DFT results

TlI, 2D sheet, isotropic in-plane strain of +1.5%
functional: rev-vdW-DF2
lowest optical phonon at the zone centre (negative if imaginary): 17.56 cm⁻¹

KYS₂ (R3̄m, rhombohedral), +1.5% (0001) biaxial strain
functional: HSE06@PBE
computed band gap: 3.5 eV
experiment: KYS2 (R-3m): band gap = 4.01 eV (doped, band edge in photoluminescence excitation)

Mg₃GeO₄ (Cm, monoclinic)
functional: rev-vdW-DF2
remark: doubtful
hole mass (harmonic mean over directions): 2.119 m_e

KLaHfTiO₆ (F4̄3m, cubic), P = 12 GPa
functional: DFT (r2SCAN)
computed band gap: 3.0 eV

δ′-NbN (P6₃/mmc, hexagonal)
functional: DFT (r2SCAN)
density of states within about 0.2 eV of the Fermi level: 0.174 states/eV per atom
mean Fermi velocity: 4.574 10⁵ m/s
shear modulus (Hill average): 212.9 GPa
Young's modulus (Hill average): 526.7 GPa
elastic constant C11: 617.1 GPa
elastic constant C12: 223.3 GPa
experiment: NbN (hexagonal epsilon, P63/mmc): shear modulus = 201 GPa (ceramic, 300 K, ultrasonic measurements); NbN (hexagonal): Young's modulus = 480 GPa

KCrP₂O₇ (C2, monoclinic)
functional: PET-OMat-S (machine-learned potential)
lowest optical phonon at the zone centre (negative if imaginary): 28.20 cm⁻¹

GeSb₂Se₄, 2D sheet
functional: DFT (PBEsol)
remark: doubtful
ionization energy: 5.5 eV

Pd3Ag2Cu7 (P-4m2)
functional: AM05
remark: doubtful
density of states within about 0.4 eV of the Fermi level: 0.341 states/eV per atom